1. LaYRuPd (F-43m): DFT-PBEsol Debye temperature from elastic constants 200.2 K
2. Ru7Pt (Fmm2, orthorhombic): DFT-PBEsol Debye temperature from elastic constants 515.4 K
3. tellurium(IV) oxide (Fdd2, orthorhombic): DFT-PBEsol (remark: doubtful: it relaxed to a cell whose proportions differ from the given one's by over 8%) Debye temperature from elastic constants 248.7 K [experiment: TeO2 (P43212): Debye temperature 232 K (calorimetric, specific heat down to 0.06 K)]
4. ZrAl2Ge (I4/mmm, tetragonal): DFT-PBEsol Debye temperature from elastic constants 477.6 K